Calculated properties

MACE-MPA-0 (machine-learned potential) gives tetragonal Pb2RuSnO6 (space group I4/m) a minimum optical phonon frequency ω_min at the Γ point (imaginary modes negative) of -101.7 1/cm.

MACE-MPA-0 (machine-learned potential) predicts that NbWSi4 (space group Cmmm) has a B0 of 248 GPa.

PBE predicts that ZrHfO4 (space group P-4m2) (at 3 GPa) (remark: without LO-TO splitting) has a highest phonon wavenumber at q = 0 (without LO–TO splitting) of 650 1/cm.

EAM (force field) gives orthorhombic TiMo6 (space group Fmmm) ((010) in-plane biaxial strain of -2.4%) a strain energy of 25.47 meV per atom and an average in-plane stress (σxx + σyy)/2 (tensile > 0) of -11.17 GPa.

HSE06 gives a two-dimensional (2D) nanosheet of ScSbSeTe2 (remark: doubtful) an ionisation energy of 6.23 eV.

HSE06@PBE predicts that tetragonal BaPbHf2O6 (space group P4/mmm) (strained +1.8% in shear between [100] and [001]) has a calculated VBM–CBM gap of 4.85 eV.

PBE predicts that LaB5C (space group P4mm) has a cell parameter a of 4.164 angstrom, a cell length c of 3.953 angstrom, a ρ_calc of 4.965 g/cm^3 and a ⟨dNN⟩ of 1.807 angstrom.

HSE06 predicts that Al5GaP6 (space group P31m) (+1.6% biaxial strain in the (0001) plane, other dimensions held) has a calculated lowest direct band-gap energy E_dir of 2.705 eV.

PBE predicts that monoclinic Sc3InN4 (space group C2/m) ((001) in-plane biaxial strain of +2.25%) has a harmonic mean of the directional hole effective masses of 0.560 m_e, a strain energy of 12.76 meV per atom and an average in-plane stress (σxx + σyy)/2 (tensile > 0) of 7.380 GPa.

PBE predicts that a two-dimensional (2D) nanosheet of CuFeCl4 (in-plane εxx = εyy = +0.5%) has a magnetic moment per atom of 0.83 Bohr magnetons per atom.

CHGNet 0.3.0 (machine-learned potential) gives Ti3C2Si MAX phase ((0001) biaxial strain, ε∥ = +1.6%, ε⊥ = 0) a strain energy of 7.275 meV per atom and an average in-plane stress (σxx + σyy)/2 (tensile > 0) of 5.815 GPa.

AM05 gives tetragonal AlInGa2Sb4 (space group P-4m2) a volume per atom of 30.7 Å³/atom.

HSEsol predicts that tetragonal Ba2ZrPbO6 (space group P4/mmm) has a calculated VBM–CBM gap of 1.33 eV.

PET-OMat-S (machine-learned potential) gives orthorhombic Mg3SeTe2 (space group C222) a formation energy of -0.89 eV atom⁻¹.

PBEsol gives CaCdS2O8 (space group Amm2) a volume per atom of 12.4 Å³/atom.

r²SCAN gives galena (PbS) (space group Fm-3m) a volume per atom of 26.6 Å³/atom. Experimentally, it has a volume of 25.91 Å³/atom (150 K, diffraction).

SevenNet-0 (machine-learned potential) predicts that GeInSbSe4 (space group I-4m2) (remark: without LO-TO splitting) has a highest phonon wavenumber at q = 0 (without LO–TO splitting) of 135 1/cm.

HSE06@PBE predicts that a sheet of MoWTe4 (-1.5% biaxial strain in its plane) has a conduction band minimum below the vacuum level of 3.20 eV.

PBE predicts that monoclinic YNbO4 (space group P21) has a harmonic mean of the directional hole effective masses of 1.777 m_e.

LDA predicts that monoclinic Pt2Ni2Ga3Al3 (space group Pm) ((001) in-plane biaxial strain of +1.5%) has a calculated VBM–CBM gap of 0.00 eV.

LDA gives hexagonal InNbS4 (space group P-6m2) ((0001) in-plane biaxial strain of +2.4%) an electronic density of states near the Fermi level (within about 0.2 eV) of 1.134 states/eV per atom.

PBE predicts that a two-dimensional (2D) nanosheet of VS2 has an ionisation energy of 5.94 eV.

PBE predicts that monoclinic PtPdCo2Si4 (space group Pm) (-1% uniaxial strain parallel to [010]) has a longest Pt–neighbour distance in the first coordination sphere of 2.930 angstrom and an average transverse strain of 0.376 %.

PET-OMat-S (machine-learned potential) gives orthorhombic FePtPdNi (space group Pmmm) ((100) in-plane biaxial strain of +1.2%) a volume per atom of 13.7 Å³/atom.

LDA+SOC gives NbN (space group Fm-3m) an electronic density of states near the Fermi level (within about 0.2 eV) of 0.437 states/eV per atom and an average vF of 8.896 10⁵ m/s.

r²SCAN gives cubic perovskite CsMgF3 (+1.5% uniaxial strain parallel to [111]) a calculated lowest direct band-gap energy E_dir of 7.934 eV.

PBE predicts that tetragonal CoGa3 (space group P42/mnm) (+2% uniaxial strain parallel to [100]) has an electronic density of states near the Fermi level (within about 0.4 eV) of 0.395 states/eV per atom, a strain energy of 3.153 meV per atom and a uniaxial stress (+ tensile, − compressive) of 3.136 GPa.

PBE gives Ga4P2AsSb (space group P-42m) a minimum optical phonon frequency ω_min at the Γ point (imaginary modes negative) of 71.28 1/cm.

SevenNet-l3i5 (machine-learned potential) predicts that a two-dimensional (2D) nanosheet of VMoO5 (uniaxial strain εyy = +2%, y in-plane and ⊥ shortest lattice vector) has a strain energy of -0.369 meV per atom and a uniaxial stress as force per unit width (positive for tension) of 0.037 N/m.

HSE06 predicts that a sheet of WSSe (-1.5% biaxial strain in its plane) (remark: doubtful) has a conduction band minimum below the vacuum level of 3.77 eV.

HSE06+D3(BJ) gives orthorhombic KScZr2O6 (space group Amm2) a calculated VBM–CBM gap of 5.08 eV.

optB86b-vdW predicts that tetragonal Ba2MnHgS4 (space group P4/mmm) has an electronic density of states near the Fermi level (within about 0.2 eV) of 0.245 states/eV per atom, a DOS spin polarization near EF of -71.05 % and a maximum atom-resolved spin moment of 3.791 Bohr magnetons.